HSE06 predicts that Bi1 In1 O4 (Cmmm, no. 65) has a V/N of 13.2 A^3/atom. HISS predicts that Tb2O2S (P-3m1) has a net spin moment of 2.40 μB per atom. optB86b-vdW+U gives Au1 Ge1 La1 (P-6m2, no. 187) a calculated band-gap energy of 0.00 eV. RPA@r2SCAN gives B1 C1 Na1 (P63/mmc, no. 194) a ΔHf of -0.14 eV/atom. r2SCAN+rVV10 predicts that Br1 I7 O2 W2 (P1, no. 1) has a ΔHf of -0.95 eV/atom. PET-OMAD-S+D3(BJ) (machine-learned potential) gives Ba1 Bi2 Ca1 Zn1 (Cmc21, no. 36) a ΔHf of -0.76 eV/atom. PBEsol+SOC predicts that Pd1 Ti1 (P4/nmm, no. 129) has a N(E) within ~0.2 eV of EF of 1.000 states/eV per atom. HSE06 gives RbLiCl2 (P4/nmm) (+2.4% uniaxial strain along [001], other dimensions held) a calculated smallest valence-to-conduction band gap at the same k-point of 6.333 eV. PBEsol predicts that Hf4 In1 Rh1 (P4/mmm, no. 123) (+2.4% biaxial strain in the (001) plane, other dimensions held) has a calculated band-gap energy of 0.00 eV. PBEsol gives In2 O6 Sn1 Sr1 (R-3, no. 148) a calculated band-gap energy of 2.36 eV. PBEsol gives YRhPtAu (Pmmm) a calculated band-gap energy of 0.00 eV. r2SCAN gives CdMg2STe2 (C222) a V/N of 27.1 A^3/atom. HSE06 predicts that Hf3 Mo1 N1 (Pm-3m, no. 221) has a N(E) within ~0.2 eV of EF of 0.379 states/eV per atom. PET-MAD-S 1.6+D3(BJ) (machine-learned potential) gives Ga1 Li1 Nb1 Rh1 (F-43m, no. 216) a ΔHf of -0.51 eV/atom. rigid-ion Morse (force field) predicts that Ca3 O4 Zn1 (I4/mmm, no. 139) has a single-crystal elastic constant C44 of 57.77 GPa, a Poisson's ratio (Hill) of 0.262, a longitudinal wave velocity of the polycrystalline aggregate of 7.378 km/s, a shear sound speed (polycrystalline) of 4.188 km/s and a θD from elastic constants of 594.7 K. BEEF-vdW predicts that Mo2Si2C (P63/mmc) has a N(E) within ~0.2 eV of EF of 0.479 states/eV per atom. PET-OMat-S (machine-learned potential) gives CuVO3 (Cmcm) a lowest zone-centre optic mode frequency (negative when imaginary) of -488.3 cm-1. PBEsol gives Be2 Cd2 S1 Te3 (P-4m2, no. 115) a θD from elastic constants of 224.3 K. HSE06 gives Ga1 Li1 S1 Se1 (I212121, no. 24) (+1.5% biaxial strain in the (001) plane) a calculated smallest valence-to-conduction band gap at the same k-point of 3.617 eV, an E_strain of 1.328 meV per atom and a mean in-plane normal stress in the tension-positive convention of 0.644 GPa. PBEsol predicts that NaLiAg2HfS4 (P-42m) has a V/N of 24.0 A^3/atom. r2SCAN gives Pd2 Pt1 Zn1 (P4/mmm, no. 123) a N(E) within ~0.2 eV of EF of 0.899 states/eV per atom, an orientationally averaged unscreened plasma frequency of 6.140 eV, an in-plane Drude plasma frequency of 5.967 eV, a c-axis Drude plasma frequency of 6.471 eV, a direction-averaged resistivity scaling figure of merit (ρ0λ) of 6.848 10⁻¹⁶ Ω m² and a product of resistivity and electron mean free path in the ab plane of 7.159 10⁻¹⁶ Ω m². CHGNet 0.3.0 (machine-learned potential) predicts that In1 O3 V1 (R-3, no. 148) has a V/N of 12.0 A^3/atom. PBEsol gives Ga1 Mn1 Si1 (I4/mmm, no. 139) a N(E) within ~0.2 eV of EF of 0.662 states/eV per atom. PBEsol predicts that Eu1 In2 Mg6 (P4/mmm, no. 123) has a density of 3.944 g/cc, an average nearest-neighbor distance of 2.986 Å, a lattice parameter a of 4.562 Å, a lattice constant c of 10.67 Å and an average distance from the Eu site to its 16 nearest neighbors of 3.693 Å. PBEsol predicts that Mg1 O6 Sc2 Zr1 (R3, no. 146) has a lowest zone-centre optic mode frequency (negative when imaginary) of 191.8 cm-1, a ⟨ε∞⟩ of 4.518, a directionally averaged long-wavelength refractive index of 2.125 and a ne − no of -0.073. PET-OMat-S (machine-learned potential) gives HfTa3Cr8 (P-4m2) a V/N of 14.1 A^3/atom. BLYP gives rhombohedral KNbO3 (R3m, no. 160) a calculated smallest valence-to-conduction band gap at the same k-point of 3.271 eV. r2SCAN+D4 predicts that Ag3 Au1 Se2 (R32, no. 155) has a V/N of 25.3 A^3/atom. In the lab, Ag3 Au1 Se2 (I4132) shows a volume of 20.52 Å³/atom (diffraction). GFN1-xTB (tight binding) gives Al3 As3 Ga2 N1 P1 (Cm, no. 8) a V/N of 19.9 A^3/atom. PBEsol predicts that C4 Hf1 W1 Zr2 (Pmmm, no. 47) has a θD from elastic constants of 633.7 K. PET-OMat-S (machine-learned potential) predicts that K1 Na1 P2 Zn2 (P4mm, no. 99) (on the lattice of RbNaZn2P2) has a lowest zone-centre optic mode frequency (negative when imaginary) of 90.40 cm-1. PBEsol gives Ba2 Ga4 Se3 Te5 (Pm, no. 6) a me* of 0.27 m_0.